When the (001) face of cubic RbBH4 (space group F-43m, cubic) (7.0 Å slab) is calculated with GGA-PBEsol, the electron affinity (EA) is 0.5 eV.
We ran PBE0@PBE on the (110) face of GaP (11.7 Å slab) and found that its electron affinity (EA) is 3.6 eV. Experiment gives it an electron affinity of 3.74 eV ((110) face, photoemission ionisation energy less the band gap).
When the (110) surface of HfSnS4 (space group Imma) (10.2 Å film) is calculated with HSE06@PBE, the electron affinity (EA) is 4.9 eV.
We ran HSE06@PBE on the (110) face of hawleyite (CdS) (10.5 Å slab) and found that its electron affinity (EA) is 4.3 eV. When CdS (P63mc) is measured, the electron affinity is 4.5 eV (n-type).
We ran optB88-vdW on the (001) face of m-HfO2 (10.3 Å slab) and found that its electron affinity (EA) is 3.6 eV. Experiment gives HfO2 (phase not stated) an electron affinity of 2.5 eV.
We ran GGA-PBEsol on a sheet of WS2 and found that its electron affinity (EA) is 3.8 eV.
When a 2D slab of In6Te3Se2S is calculated with LAK (remark: doubtful), the electron affinity (EA) is 3.8 eV.
When the (100) surface of Ga2PAs (space group Pmn21) (7.9 Å film) is calculated with GGA-PBE, the electron affinity (EA) is 3.8 eV.
When a 2D slab of ZrSSe is calculated with GGA-PBEsol, the electron affinity (EA) is 5.4 eV.
We ran HSE on a 2D slab of BiSbS3 (space group R3m, rhombohedral) (thickness of 2 layers) (remark: doubtful) and found that its electron affinity (EA) is 5.0 eV.
We ran HSE06@PBE on the (010) face of HfSnO4 (space group Cmmm, orthorhombic) (13.6 Å slab) and found that its electron affinity (EA) is 5.1 eV.
When the (110) face of AlAs (8.1 Å slab) is calculated with PBEsol+D3(BJ), the electron affinity (EA) is 4.2 eV. Measurements on AlAs (F-43m) find an electron affinity of 3.5 eV (300 K).
When the (11-20) face of Al2CS (space group R3m, rhombohedral) (6.9 Å slab) is calculated with PBEsol+D3(BJ), the electron affinity (EA) is 3.8 eV.
We ran HSE03 on a thin film exposing the (11-20) face of InAlP2 (thickness ≈ 8 Å, indexed as {110} in the underlying cubic cell, Sb substituted for the outermost P) and found that its electron affinity (EA) is 3.7 eV.
We ran GGA-PBE on a (10-10) film of ZnSe (about 10 Å thick, with O for the outermost Se) and found that its electron affinity (EA) is 4.6 eV.
We ran RPBE on the (100) face of YSc2InN4 (space group I4/mmm, tetragonal) (4.6 Å slab) and found that its electron affinity (EA) is 1.7 eV.